When monoclinic La2ScAlO6 [#12] (+3% biaxial strain parallel to (100)) is calculated with hybrid DFT (HSE06), the calculated direct band gap is 5.213 eV. When YSc2In2N5 [R3m] (+2% biaxial strain in the (0001) plane) is calculated with DFT (PBEsol), the calculated direct band gap is 1.847 eV. We ran DFT (PBE) on trigonal GeSc4Te7 [#164] and found that its calculated direct band gap is 1.016 eV. We ran LAK on WTeCrO9 [P3m1] (remark: doubtful: the gap is so narrow that the bands may be crossed or inverted) and found that its calculated direct band gap is 0.218 eV. When Mg3CTe [Pm-3m] (+0.8% biaxial strain in the (001) plane) is calculated with PBE0@PBE, the calculated direct band gap is 2.022 eV. We ran GW (G0W0 from PBE) on wurtzite ZnS and found that its calculated direct band gap is 3.170 eV. In experiments on it, the band gap is 3.91 eV (2H, 2 K, gap at Gamma). We ran hybrid DFT (HSE06) on rhombohedral HfSiO4 [#166] and found that its calculated direct band gap is 3.168 eV. We ran PBE+D3 on rhombohedral ZnSnO3 [#155] and found that its calculated direct band gap is 1.383 eV. In the lab, ZnSnO3 (R-3) shows a band gap of 3.7 eV (powder, optical absorption). When epsilon-GaTe [P-6m2] is calculated with PBE0, the calculated direct band gap is 1.832 eV. Measurements on GaTe (P63/mmc) find a smallest direct gap of 1.45 eV (film, optical transmission). We ran DFT (PBEsol) on BaCaHf2O6 [Fm-3m] (on the lattice of BaCaTi2O6) and found that its calculated direct band gap is 3.744 eV. We ran DFT (PBE) on a freestanding sheet of BiSBr and found that its calculated direct band gap is 1.928 eV. We ran HSE06@PBE on trigonal CdZnS2 [#156] and found that its calculated direct band gap is 2.215 eV. We ran DFT (PBEsol) on a freestanding sheet of PbTiBr6 (uniaxial ε = +1.6% along the shortest lattice translation) and found that its calculated direct band gap is 1.428 eV. When trigonal Mo2SeTe3 [#156] (under uniaxial strain of -1% in the [0001] direction) is calculated with GW (G0W0 from PBE), the calculated direct band gap is 1.009 eV. When tetragonal Mn4SeTe3 [#99] is calculated with r2SCAN+rVV10, the calculated direct band gap is 1.315 eV. We ran hybrid DFT (HSE06) on tetragonal Cd5S3Te2 [#119] and found that its calculated direct band gap is 1.274 eV. When orthorhombic MgZnO2 [#59] is calculated with WC, the calculated direct band gap is 1.991 eV. Measurements on MgZnO2 (alloy, P63mc) find a band gap of 4.5 eV (film). When alpha-quartz SiO2 [P3221] (+1.2% biaxial strain in the (0001) plane) is calculated with HSE06@PBE, the calculated direct band gap is 7.916 eV. In the lab, unstrained SiO2 (P42/mnm) shows an optical gap of 8.75 eV (single crystal, 290 K, optical absorption threshold). We ran DFT (PBEsol) on cubic ZrSiO4 [#216] and found that its calculated direct band gap is 5.029 eV. We ran DFT (LDA) on In2SeS [R3m] and found that its calculated direct band gap is 0.380 eV. We ran hybrid DFT (HSE06) on orthorhombic BaPbTi2O6 [#25] (in the BaPbZr2O6 lattice) and found that its calculated direct band gap is 3.227 eV. We ran B3LYP on CuAu-ordered InGaSb2 (remark: doubtful: the run may have ended in a false, metastable or unconverged electronic or spin state) and found that its calculated direct band gap is 0.438 eV. Measurements on Ga0.5In0.5Sb (alloy, F-43m) find a band gap of 0.34 eV. When Ba2Ta2O7 [Imma] (+2.25% biaxial strain in the (010) plane) is calculated with HSE06@PBE, the calculated direct band gap is 5.068 eV. We ran WC on monoclinic Ge8SSe7 [#6] (+3.6% shear deformation between [010] and [100]) and found that its calculated direct band gap is 0.648 eV.